Mg2Pb3Se5 (I4/mmm), ε = +1.6% along [100], all other strain components zero by optB88-vdW → calculated Eg (direct) 0.730 eV
ZrO2 (Fm-3m), in the unit cell of CeO2 by DFT (PBE) → calculated Eg (direct) 3.053 eV [experiment: unstrained ZrO2 (monoclinic, P21/c): smallest direct gap = 5.3 eV (electron energy loss spectroscopy)]